La2YAlO6 (I4/m) / HSE06 / theoretical lowest direct band-gap energy E_dir: 4.850 eV
Cu2NbVO6 (R3), -4.5% [0001] uniaxial strain / HSE06 / theoretical lowest direct band-gap energy E_dir: 1.872 eV / E_strained − E_unstrained: 8.839 meV/atom / σ (uniaxial, tension positive): -5.420 GPa
SbNO (I212121) / HLE17 / theoretical lowest direct band-gap energy E_dir: 2.008 eV
silver selenide (Cmcm) / HSE12s / theoretical lowest direct band-gap energy E_dir: 1.407 eV; vs experimental value: Ag2Se (P212121): band gap = 0.2 eV (polycrystal)
Cs2Rb2KCuSb2 (R-3m), +2% biaxial strain in the (10-10) plane / DSH / theoretical lowest direct band-gap energy E_dir: 1.606 eV
CH2ClI (Pna21), -1% biaxial strain in the (001) plane / PBE0 / theoretical lowest direct band-gap energy E_dir: 5.336 eV
K2HgSiSSe3 (Cm) / HSE06 / theoretical lowest direct band-gap energy E_dir: 2.065 eV / median optical excitation energy: 6.516 eV
Pt5O8 (F-43m) / HSE06 / theoretical lowest direct band-gap energy E_dir: 0.871 eV